SnGe2SeTe2 [P3m1, #156], substitutional Cl on the Se site (ClSe), sublattice concentration 1/4
functional: GGA-PBE
lattice constant a: 4.251 Å
lattice parameter c: 11.00 Å
doped-site bond distance d_avg, averaged over the 6 nearest neighbours: 3.110 Å
per-atom volume change ΔV/V_0: 0.919 %

ZrHfO4 [Pban, #50]
functional: GGA-PBEsol
lattice constant a: 5.050 Å
lattice constant b: 5.153 Å
lattice parameter c: 5.047 Å

GeSi3 [P3m1, #156], substitutional In on the Si site (InSi) (site 8 of 12), sublattice concentration 1/48
functional: GGA-PBEsol
lattice constant a: 3.872 Å
lattice parameter c: 25.63 Å
doped-site bond distance d_avg, averaged over the 4 nearest neighbours: 2.519 Å
per-atom volume change ΔV/V_0: 0.848 %

MoWSSe3 [Pmn21, #31]
functional: PBE+D3(BJ)
lattice constant a: 3.245 Å
lattice constant b: 5.620 Å
lattice parameter c: 12.63 Å
crystal density: 7.912 g/cc
mean nearest-neighbour distance: 2.467 Å
mean spacing of neighbouring layers: 6.314 Å

body-centered cubic Ba
functional: GGA-PBEsol
lattice constant a: 4.886 Å
measured: a = 5.023 Å (α, cI2, 298 K)

AgAlO2 [Pna21]
functional: r²SCAN
lattice constant a: 5.392 Å
lattice constant b: 6.969 Å
lattice parameter c: 5.421 Å
crystal density: 5.441 g/cc
mean nearest-neighbour distance: 1.904 Å
minimum nearest-neighbour distance: 1.754 Å
measured: a = 5.431, b = 6.98, c = 5.375 Å (diffraction, on the paper's own axes)

NiRu2 [P-3m1, #164], substitutional Co on the Ru site (CoRu), doped with 25% cobalt
functional: GGA-PBEsol
lattice constant a: 2.600 Å
lattice parameter c: 6.197 Å
doped-site bond distance d_avg, averaged over the 12 nearest neighbours: 2.545 Å
per-atom volume change ΔV/V_0: -3.807 %

TaFeSe4 [Cm, #8]
functional: PBE+D3(BJ)
lattice constant a: 12.64 Å
lattice constant b: 3.382 Å
lattice parameter c: 5.596 Å
crystal density: 7.756 g/cc
mean nearest-neighbour distance: 2.441 Å
interaxial angle β in the conventional cell: 98.48 deg